DFT results

We ran PBE+U on hexagonal Gd₁₀RhCd₃ in P6₃/mmc and found that its net moment is 5.37 μB/atom.
We ran DFT-r2SCAN on tetragonal Rb₂NaFeF₅ in P4/mbm and found that its net moment is 0.45 μB/atom.
We ran DFT-r2SCAN on TlCrF5 in Pmn21 and found that its net moment is 0.00 μB/atom.
We ran DFT-PBE on trigonal RuCo in P-3m1 (using the RuRh cell parameters) and found that its net moment is 0.82 μB/atom.
We ran DFT-PBE on a 2D form of MnBi₂Te₄ and found that its net moment is 0.71 μB/atom.
In experiments on Fe0.6Ni0.4 (alloy, Fm-3m), the saturation moment per atom is 1.673 μB (5 K, SQUID magnetometry). We ran DFT-PBE on tetragonal Fe₃Ni₂ in I4/mmm and found that its net moment is 1.88 μB/atom.
When monoclinic MnPtS₄ in P2/m (using the TiPtS₄ cell parameters) is calculated with DFT (LDA), the net moment is 0.48 μB/atom.
When trigonal Fe₅Pd in P-3m1 is calculated with DFT-PBEsol, the net moment is 2.27 μB/atom.
When a 2D form of HfVSe₂Te₂ (-1% uniaxial strain along the shortest lattice vector) is calculated with DFT-PBEsol, the net moment is 0.23 μB/atom.
We ran DFT-PBE on BaNi4Sb6 in C2/c and found that its net moment is 0.00 μB/atom.
When tetragonal CuZrMoO₆ in P4₂nm is calculated with PBE+U, the net moment is 0.11 μB/atom.
When monoclinic V₃Pd₂O₉ in Cc is calculated with PBE+U, the net moment is 0.07 μB/atom.